First-principles data

According to PET-OMAD-S (machine-learned potential), ZrTaZn [Imma, #74] (remark: without LO-TO splitting) has a top optical phonon of 272 cm⁻¹.
At the HSE06 hybrid DFT level, NaCuGa2O4 [P-6m2, #187] (remark: doubtful) shows a calculated band gap of 0.77 eV.
At the PBEsol+D3(BJ) level, LiSr2BiO [P4/mmm, #123] shows an energy of formation of -1.82 eV per atom.
According to optPBE-vdW, CsCuSe [Cmcm, #63] has a volume of 37.4 Å³ per atom.
At the r2SCAN meta-GGA level, YNi [Cmcm] shows a density of states within about 0.2 eV of the Fermi level of 0.715 states/eV per atom and a mean Fermi velocity of 3.891 10⁵ m/s.
According to WC, cubic BaFeO3 has a net moment of 0.70 μB per atom. In the lab, BaFeO3 (Pm-3m) shows a saturation moment per atom of 0.7 μB (cubic perovskite, powder, in a saturating field, magnetisation).
According to DFT (PBEsol), MgGa2SeS2Te [P1, #1] has a static permittivity of 10.0.
At the r2SCAN meta-GGA level, ordered Ga0.2Al0.8N [Immm, #71] (+3% [010] uniaxial strain) shows a lowest optical phonon at the zone centre (negative if imaginary) of 176.3 cm⁻¹, a mean lattice thermal conductivity at 300 K of 24.24 W/(m K) and a mean lattice thermal conductivity at 300 K with a single isotope of each element of 24.36 W/(m K).
According to r2SCAN meta-GGA, ordered Al0.25Sc0.25In0.5N [C2/m, #12] has a lowest optical phonon at the zone centre (negative if imaginary) of 133.7 cm⁻¹, a mean lattice thermal conductivity at 300 K of 6.458 W/(m K) and a mean lattice thermal conductivity at 300 K with a single isotope of each element of 6.460 W/(m K).
According to DFT (PBEsol), Rb2NaInI4 [P2/m] (-0.75% biaxial strain in the (100) plane) has a volume of 42.1 Å³ per atom.
According to DFT (PBEsol), LaPbSbO6 [P312, #149] ((11-20) in-plane biaxial strain of +2%, no out-of-plane cell relaxation) has an energy relative to the unstrained cell of 9.465 meV/atom and a mean in-plane stress, positive in tension of 4.891 GPa.
According to DFT (PBEsol), 4H-SiC ((11-20) in-plane biaxial strain of -1.5%) has a volume of 10.1 Å³ per atom. In the lab, unstrained SiC (R3m) shows a volume of 10.35 Å³/atom (diffraction).
According to TPSSh, SrGaAs [P3m1, #156] (in the SrGaSb lattice) has a calculated band gap of 0.89 eV.
According to DFT (PBEsol), MgMoSe4 [P2/c, #13] has an elastic Debye temperature of 197.7 K.
At the r2SCAN+D4 level, Al3As2Sb [Imm2, #44] (remark: doubtful: it includes the strain energy of another functional's geometry) shows an energy of formation of -0.46 eV per atom.
At the DFT (PBEsol) level, Pd3Cu2AuIn6 [R-3, #148] shows a density of states within about 0.4 eV of the Fermi level of 0.413 states/eV per atom, a highest zone-centre vibration of the computed cell of 219.2 cm⁻¹ and an energy of mixing from PdAuIn2 and PdCuIn2 in the P-3m1 structure of 8.292 meV/atom.
At the AM05 level, Fe3Al [Fm-3m] shows a density of states within about 0.2 eV of the Fermi level of 0.882 states/eV per atom, a mean Fermi velocity of 2.425 10⁵ m/s, a spin polarisation near the Fermi level of -39.31 % and a largest spin moment on one atom of 2.321 μB. Measurements on Fe3Al (Fm-3m) find an ordered moment of 1.46 μB (D03, for Fe, Fe1 site).
According to EAM (force field), Ti3MoCuNi [I4/mmm] (remark: without LO-TO splitting) has a top optical phonon of 285 cm⁻¹.
According to TPSS, AlB4N5 [Imm2, #44] (remark: doubtful) has a hole mass (harmonic mean over directions) of 0.774 m_e.
At the SevenNet-0 (machine-learned potential) level, ScSnO2 [R-3m, #166] shows an energy of formation of -2.44 eV per atom.
According to DFT (PBEsol), TaS [P63/mmc, #194] has a lowest optical phonon at the zone centre (negative if imaginary) of 106.6 cm⁻¹.
According to HSE06 hybrid DFT, InGaTe [P3m1, #156] has a calculated band gap of 0.00 eV.
According to DFT-LDA, CaLa2Zn3 [P4/mmm, #123] has a density of states within about 0.2 eV of the Fermi level of 0.767 states/eV per atom.
At the rVV10 level, Au3PO4 [P-3m1, #164] shows a density of states within about 0.4 eV of the Fermi level of 0.538 states/eV per atom.